Computed values

| Crystal | Space group | Theory | Remark | B0 [GPa] | lab value |
|---|---|---|---|---|---|
| Ti7AlO12 | P1 | SevenNet-0 (machine-learned potential) | - | 183 | - |
| TiCuSb | I4/mmm | PBEsol | - | 122 | - |
| La4PtPd3 | Pmm2 | PET-MAD-S 1.6 (machine-learned potential) | - | 59 | - |
| Cu2Fe2Co2Sn3Ge | Pmm2 | PBEsol | - | 139 | - |
| ZrTiPd | P4/mmm | EAM (force field) | doubtful: it relaxed to a cell whose proportions differ from the given one's by over 8% | 140 | - |
| Cd2OS | I-42d | r²SCAN | - | 81 | - |
| Hf3TiPt18In2 | I4mm | PET-OMAD-S (machine-learned potential) | - | 216 | - |
| zircon-type yttrium vanadate | - | PBEsol | - | 138 | bulk modulus = 130 GPa (powder, high-pressure X-ray diffraction in nitrogen) |
| Ce4Pd8CuPtGa6 | I-42m | PET-OMat-S (machine-learned potential) | - | 94 | - |
| K2MgSnS4 | I-42m | MACE-MPA-0 (machine-learned potential) | - | 26 | - |
| Cd3HgS3Te | Pmm2 | PET-MAD-S 1.6 (machine-learned potential) | - | 53 | - |
| Y2PdAs2 | P63mc | PET-OMat-S (machine-learned potential) | - | 86 | - |